{"compound": "HfPtS3Te", "space_group": "P3m1", "method": "r2SCAN+rVV10", "hole effective mass mh* harmonically averaged over directions [m0]": 1.599, "optical transition energy (median) [eV]": 3.127}
{"compound": "Ga2Al4AsBi5", "space_group": "P3m1", "method": "GAM", "G_Hill [GPa]": 19.86, "polycrystalline Young's modulus (Hill) [GPa]": 49.87, "elastic tensor component C11 [GPa]": 62.43, "elastic tensor component C12 [GPa]": 22.51, "elastic tensor component C13 [GPa]": 17.04, "elastic tensor component C33 [GPa]": 68.34}
{"compound": "C6H2B2Cl2O4", "space_group": "P-1, #2", "system": "at a pressure of 2 GPa", "method": "DFT-LDA", "electron effective mass m* [m0]": 1.32}
{"compound": "Zr4GeCdC2", "space_group": "P-6m2", "method": "LDA (VWN)", "average DOS within approximately ±0.2 eV of the Fermi level [states/eV per atom]": 0.533}
{"compound": "Ta2Si", "space_group": "I4/mmm, #139", "method": "DFT (PBEsol)", "average DOS within approximately ±0.2 eV of the Fermi level [states/eV per atom]": 0.528, "average band velocity magnitude at EF [10⁵ m/s]": 5.223, "G_Hill [GPa]": 98.66, "polycrystalline Young's modulus (Hill) [GPa]": 255.6, "elastic tensor component C11 [GPa]": 311.6, "elastic tensor component C12 [GPa]": 160.1}
{"compound": "CuAgK2Te2", "space_group": "P-6m2, #187", "method": "SevenNet-0 (machine-learned potential)", "softest optical mode frequency at q = 0 (negative if unstable) [cm-1]": 29.74}
{"compound": "SnPb4Se2Te3", "space_group": "Imm2, #44", "system": "(010)-plane biaxial strain: +1.5%", "method": "DFT (PBEsol)", "strain-induced change in total energy [meV per atom]": 5.603, "mean in-plane normal stress in the tension-positive convention [GPa]": 1.873}
{"compound": "Ni3Pd3Pt2", "space_group": "Pmmm, #47", "method": "r2SCAN meta-GGA", "net spin moment [μB/atom]": 0.57}
{"compound": "U3Si2B2", "space_group": "I4/mmm", "method": "DFT (PBEsol)", "net spin moment [μB/atom]": 0.16}
{"compound": "AlZnNSe", "space_group": "R3m, #160", "method": "optPBE-vdW", "elastic tensor component C44 [GPa]": 35.38, "Poisson's ratio νH in the Hill approximation": 0.291, "longitudinal sound speed in the polycrystalline material [km s⁻¹]": 5.854, "polycrystalline transverse sound velocity [km s⁻¹]": 3.180, "Debye temperature from elastic constants [K]": 417.8}
{"compound": "Cu5CoPt4", "space_group": "C2/m, #12", "method": "SevenNet-l3i5 (machine-learned potential)", "G_Hill [GPa]": 54.05, "polycrystalline Young's modulus (Hill) [GPa]": 147.4, "Poisson's ratio νH in the Hill approximation": 0.364, "longitudinal sound speed in the polycrystalline material [km s⁻¹]": 4.175, "polycrystalline transverse sound velocity [km s⁻¹]": 1.933, "Debye temperature from elastic constants [K]": 273.7}
{"compound": "Pd3Co2", "space_group": "Cmmm", "system": "spins 120° spiral", "method": "DFT (PBEsol)", "net spin moment [μB/atom]": 0.00}
{"compound": "CsCl-type ScAg", "method": "DFT (PBEsol)", "calculated density [g/cm³]": 6.566, "average nearest-neighbour interatomic distance [Å]": 2.928, "cell length a [Å]": 3.381, "average distance from the Sc site to its 8 nearest neighbors [Å]": 2.928, "measured": "a = 3.412 Å (experimental lattice constant quoted from earlier work)"}
{"compound": "MoV2O8", "space_group": "Cmm2, #35", "system": "uniaxially strained by +0.75% along [100]", "method": "PET-MAD-S 1.6 (machine-learned potential)", "volume [A^3/atom]": 13.3, "measured": "unstrained MoV2O8 (Cmm2): volume 13.18 Å³/atom (diffraction)"}
{"compound": "Ti2MoNbO8", "space_group": "C222, #21", "method": "DFT (PBEsol)", "spin polarisation near the Fermi level [%]": 49.33, "max. atomic spin moment ms [μB]": 1.548}
{"compound": "Pb2SeTe", "space_group": "Fd-3m, #227", "method": "HSE06 hybrid DFT", "ΔE relative to the P4/mmm configuration [meV per atom]": -27.18}